Simulation summary

GeSi3O8 in Immm, Bi substituting for Ge, 1 in 4
functional: WC
computed largest spacing between adjacent energy levels near the Fermi level: 1.876 eV
computed energy separation between the highest filled and lowest empty states: 0.000 eV

moganite (silicon dioxide), N(O) (site 2 of 3), 8.33% N-doped
functional: HSE06@PBE
computed largest spacing between adjacent energy levels near the Fermi level: 3.615 eV
computed energy separation between the highest filled and lowest empty states: 2.794 eV
net spin magnetic moment per cell: 1 Bohr magnetons
maximum local spin moment: 0.285 Bohr magnetons
expt.: undoped SiO2 (phase not stated): band gap = 9.0 eV (300 K)

YScGaN₃ in #156, neutral Y(Ga), 24-atom host supercell
functional: HSE06
computed largest spacing between adjacent energy levels near the Fermi level: 1.418 eV
computed energy separation between the highest filled and lowest empty states: 1.418 eV

HfTi3O8 in Cmmm, neutral Hf-on-Ti antisite (site 1 of 2), 24-atom cell
functional: PBEsol
computed largest spacing between adjacent energy levels near the Fermi level: 2.178 eV
computed energy separation between the highest filled and lowest empty states: 2.178 eV

Na₃PaF₈ (sodium octafluoroprotactinate(V)) in #139, neutral Heᵢ, 24-atom host supercell
functional: HSE03
computed largest spacing between adjacent energy levels near the Fermi level: 6.438 eV
computed energy separation between the highest filled and lowest empty states: 6.438 eV

In₃ScAl₂N₆ in #157, Sn(In), 1 in every 9 substituted
functional: r2SCAN+rVV10
computed largest spacing between adjacent energy levels near the Fermi level: 1.599 eV
computed energy separation between the highest filled and lowest empty states: 0.000 eV

InGaSSe in #156, neutral Vac(Ga) (next to 1 Ga and 3 S), 32-atom host supercell
functional: PBE+D3
computed largest spacing between adjacent energy levels near the Fermi level: 0.376 eV
computed energy separation between the highest filled and lowest empty states: 0.000 eV

Na₂CaOF₂ in #123, La(Ca), +1% biaxial strain in the (001) plane (indexed on the ordered cell), 1 in 4
functional: PBEsol
computed largest spacing between adjacent energy levels near the Fermi level: 1.857 eV
computed energy separation between the highest filled and lowest empty states: 0.000 eV

MgCdZnS₃ in #156, Br(S) (next to 3 Cd and 3 Zn), 1 in every 12 substituted
functional: PBE
computed largest spacing between adjacent energy levels near the Fermi level: 0.820 eV
computed energy separation between the highest filled and lowest empty states: 0.000 eV

galena (PbS) in Fm-3m
functional: PBE
computed largest spacing between adjacent energy levels near the Fermi level: 0.498 eV
computed energy separation between the highest filled and lowest empty states: 0.498 eV
expt.: band gap = 0.41 eV (powder, diffuse reflectance)

In₃GaP₄ in #38, As(P) (next to 2 Ga and 2 In), doped at 1 in 16, biaxially strained by +2.25% in the (001) plane
functional: HSE06@PBE
computed largest spacing between adjacent energy levels near the Fermi level: 1.074 eV
computed energy separation between the highest filled and lowest empty states: 1.074 eV
expt.: In0.75Ga0.25P (P63mc): band gap = 1.6 eV (nanostructure, 10 K, photoluminescence assigned to band-to-band emission)

Hf₂Pt₂S₇Se in #1, neutral Vac(S) (site 3 of 7), 24-atom host supercell
functional: optB88-vdW
computed largest spacing between adjacent energy levels near the Fermi level: 0.445 eV
computed energy separation between the highest filled and lowest empty states: 0.445 eV

ZrSiC₂ in #156
functional: PBEsol
computed largest spacing between adjacent energy levels near the Fermi level: 0.364 eV
computed energy separation between the highest filled and lowest empty states: 0.364 eV

Mg₄SSeTe₂ in #6
functional: MS2
computed largest spacing between adjacent energy levels near the Fermi level: 2.110 eV
computed energy separation between the highest filled and lowest empty states: 2.110 eV

Ga₄Al₃As₇ in #8, Bi(As) (site 3 of 7), 1 in every 21 substituted
functional: PBE0@PBE
computed largest spacing between adjacent energy levels near the Fermi level: 1.899 eV
computed energy separation between the highest filled and lowest empty states: 1.899 eV

Ga2TeSe in P-3m1, neutral Se-on-Ga antisite (next to 1 Ga and 3 Te), 32-atom cell
functional: optB88-vdW
computed largest spacing between adjacent energy levels near the Fermi level: 0.270 eV
computed energy separation between the highest filled and lowest empty states: 0.000 eV
expt.: GaTe0.5Se0.5 (alloy, monoclinic, C2/m): band gap = 1.8 eV (nanostructure, photoluminescence)